Calculated properties

At the r2SCAN level, dipotassium sulfide (K2S) in P42/mnm, tetragonal shows a V/N of 41 Å3/atom. When K2S (Fm-3m) is measured, the volume is 33.65 Å³/atom (diffraction). According to r2SCAN+SOC, AuCuAl in Ama2, orthorhombic has a V/N of 14 Å3/atom. According to PBEsol, Cd2Hg2SSe3 in P3m1 (remark: without LO-TO splitting) has a highest Γ-point phonon frequency of 254 cm-1. According to PET-MAD-S 1.6 (machine-learned potential), Ag2SnSSe2 in Cmc21, orthorhombic has a V/N of 27 Å3/atom. At the LDA level, TaTi3S4Se4 in P3m1, trigonal shows a density of states N(E) averaged over approximately EF ± 0.4 eV of 0.597 states/eV per atom. According to PBEsol, niobium oxydiiodide (NbOI2) in C2/m, monoclinic has a computed band gap Eg of 0.6 eV. As measured, NbOI2 (C2) has an optical gap of 1.74 eV (nanostructure, 100 nm, optical absorption). At the r2SCAN-L level, Ta2HfSi3C6 in P3m1, trigonal shows a density of states N(E) averaged over approximately EF ± 0.4 eV of 0.301 states/eV per atom. According to r2SCAN, Rb4AuI3 in Cmmm, orthorhombic has a formation energy per atom of -1.4 eV per atom. At the PBEsol level, SrAlGaB2O7 in R3, rhombohedral (remark: doubtful) shows a hole effective mass (harmonic mean over directions) of 6.272 m0. According to r2SCAN, CoNbO3 in R-3, rhombohedral (remark: not the ground state) has a magnetic moment per atom of 0.4 μ_B/atom. According to r2SCAN, Sn3Ge8Si in P3m1 (+6.75% shear strain between [11-20] and [0001]) has a computed band gap Eg of 0.0 eV. According to HSE06, Nb2CrMn in Fm-3m, cubic has a V/N of 14 Å3/atom. At the r2SCAN level, BiSb3O8 in C2, monoclinic (biaxially strained by +2% in the (001) plane) shows a lattice parameter a of 12.31 angstrom, a unit-cell parameter b of 4.985 angstrom, a c-axis lattice parameter of 5.384 angstrom, a density of 7.315 g cm⁻³, a mean nearest-neighbor separation of 2.012 angstrom and a minimum first-shell coordination distance d_min of O of 1.977 angstrom. At the r2SCAN level, ordered Ba0.5Ca0.5Au2Si2 in Cmmm, orthorhombic shows a formation energy per atom of -0.5 eV per atom. According to PBEsol, ordered Ga2.5Al0.5As2Bi in P3m1, trigonal has a V/N of 25 Å3/atom. According to r2SCAN, ReNi8 in I4/mmm has a density of 11.16 g cm⁻³, a mean nearest-neighbor separation of 2.466 angstrom, a lattice parameter a of 7.426 angstrom, a c-axis lattice parameter of 3.540 angstrom and an average distance from the Ni site to its 12 nearest neighbors of 2.485 angstrom. According to PBEsol, Ni2PtCo in P4/mmm, tetragonal has a C12 of 182.6 GPa, a C13 of 191.6 GPa, a C33 of 336.8 GPa, a C44 of 154.7 GPa, a highest spin moment of any atom of 1.834 μB and a ν_VRH of 0.294. According to vdW-DF2, ZrMoS3Te in P3m1, trigonal has a density of states N(E) averaged over approximately EF ± 0.2 eV of 0.592 states/eV per atom. According to r2SCAN+D3(BJ)-ATM, Zr2SiGeO8 in I-4m2 has a low-frequency dielectric constant of 14. At the WC level, YRhCuZn in F-43m, cubic shows a density of states N(E) averaged over approximately EF ± 0.2 eV of 0.570 states/eV per atom and a mean magnitude of the group velocity on the Fermi surface of 5.694 10⁵ m/s. According to PET-OMAD-S (machine-learned potential), InGaSe2 in P21/m has a highest zone-center phonon frequency of the computed cell of 293.1 cm-1. According to r2SCAN, HfGaAl in Imma, orthorhombic has an electron-phonon resistivity at 300 K of 27 μΩ-cm. According to HSE06, ordered PbSn0.5Ge0.5P2 in I-4, tetragonal has a formation energy per atom of 0.1 eV per atom. At the PET-MAD-S 1.6 (machine-learned potential) level, Sc4AuCu3 in P4/mmm, tetragonal shows a C44 of 46.97 GPa, a ν_VRH of 0.298, a longitudinal sound speed in the polycrystalline material of 4.592 km s⁻¹, a transverse elastic wave velocity in the polycrystal of 2.464 km s⁻¹ and a ΘD (elastic) of 314.2 K.